Calculated properties

CaO (quicklime), +0.8% axial strain in the [111] direction by GGA-PBEsol => calculated energy gap 3.52 eV [measured: unstrained CaO (NaCl type, Fm-3m): band gap = 7.0 eV (approximate value)]
Al3SbAs2 (I-4m2) by HSE06@PBE => calculated energy gap 1.82 eV
CaC2-type yttrium dicarbide, P = 12 GPa by GGA-PBEsol => calculated energy gap 0.00 eV [measured: YC2 (I4/mmm) at ambient pressure: band gap = 0 eV (a metal, no gap)]
zinc-blende aluminium phosphide, P = 1 GPa by GW (G0W0 from PBEsol) => calculated energy gap 2.26 eV [measured: AlP (zincblende, F-43m) at ambient pressure: band gap = 2.43 eV (300 K, indirect)]
tetragonal ordered ScSb0.5P0.5 (#123) by LAK => calculated energy gap 0.00 eV
ZrO2 (P42/nmc), +1% uniaxial strain along [110] by GGA-PBE => calculated energy gap 3.97 eV [measured: unstrained ZrO2 (tetragonal, P42/nmc): band gap = 5.8 eV]
hexagonal PtGe (platinum monogermanide) (#194) by r²SCAN => calculated energy gap 0.00 eV [measured: PtGe (B31, Pnma): band gap = 0 eV (a metal, no gap)]
B3 zinc(II) oxide, (111) in-plane biaxial strain of +3% by RPBE => calculated energy gap 0.54 eV [measured: unstrained ZnO (zinc blende, F-43m): band gap = 3.27 eV]
tetragonal Al2NiRu (#123) by GGA-PBE => calculated energy gap 0.00 eV
rhombohedral As2CCa (#166) by GGA-PBE => calculated energy gap 0.57 eV
wurtzite boron phosphide, P = 2 GPa by PBE+D3(BJ) => calculated energy gap 0.90 eV [measured: BP (F-43m) at ambient pressure: band gap = 2.0 eV (300 K)]
cubic BrK3O (#221) by GLLB-SC => calculated energy gap 4.39 eV
trigonal ordered Ga0.5Al0.5P0.5Sb0.5 (#156) by HSE06@PBE => calculated energy gap 0.84 eV
rhombohedral CCaP2 (#166) by DFT-LDA => calculated energy gap 0.51 eV
rhombohedral GeMgO2 (#166), using the MgGeN2 cell parameters by GGA-PBEsol => calculated energy gap 0.63 eV
rock-salt PbSe (Fm-3m) by GGA-PBEsol => calculated energy gap 0.17 eV [measured: band gap = 0.26 eV (295 K, optical absorption edge)]